Computed values

r2SCAN predicts that InGa2Al3P6 (space group Pm) has a hole mass (harmonic mean over directions) of 0.328 m_e.

r2SCAN predicts that Cu3HgC (space group Pm-3m) has a density of states within about 0.2 eV of the Fermi level of 0.275 states/eV per atom.

PBE gives ScZrPd4 (space group F-43m) an energy of formation of -0.6 eV/atom.

As measured, Cs2AgInCl6 (Fm-3m) has a = 10.469 Å (213 K, diffraction). PBE predicts that Cs2AgInCl6 double perovskite (space group Fm-3m) has a density of 3.860 g/cm³, a mean distance to the nearest neighbour of 2.824 Å, a lattice constant a of 10.65 Å and a mean distance from the Cl site to its 2 nearest neighbours of 2.662 Å.

PET-OMat-S (machine-learned potential) gives Al3Ta3As8 (space group P-6) a bulk modulus of 29 GPa.

HSE06 predicts that an isolated sheet of SnSeTe has a computed smallest direct gap of 1.076 eV.

r2SCAN predicts that Cs4CdPb3Br12 (space group Im-3m) ((001) in-plane biaxial strain of +2.4%, no out-of-plane cell relaxation) has a mean distance to the nearest neighbour of 3.160 Å, a shortest distance from Cs to its first shell of neighbours of 4.179 Å and a longest distance from Cs to its first shell of neighbours of 4.230 Å.

PBE predicts that H2FeSeO5 (space group C2/c) has a largest spin moment on one atom of 3.530 μB.

PBE predicts that Mn3Co2O5 (space group R-3m) has a density of states within about 0.2 eV of the Fermi level of 0.969 states/eV per atom, a spin polarisation near the Fermi level of -26.58 % and a largest spin moment on one atom of 3.885 μB.

CHGNet 0.3.0 (machine-learned potential) predicts that TaVCo4 (space group F-43m) (-1.2% [001] uniaxial strain) has a volume of 12 Å³/atom.

PBE predicts that Cu2SSe (space group P3m1) (+0.75% [0001] uniaxial strain) has a mean transverse strain of -0.129 %.

PBE0@PBE gives SnGeSi2O8 (space group Immm) (+1% [100] uniaxial strain) a computed smallest direct gap of 5.182 eV.